r2SCAN meta-GGA predicts that calcium difluoride (CaF2) in Fm-3m (at 4 GPa) has a calculated smallest direct gap of 8.454 eV. In the lab, CaF2 (Fm-3m) at ambient pressure shows a smallest direct gap of 12.1 eV (far-UV reflectance).
r2SCAN meta-GGA predicts that Mo2AsP in P-6m2 has a θD from the mean sound velocity of 533.6 K.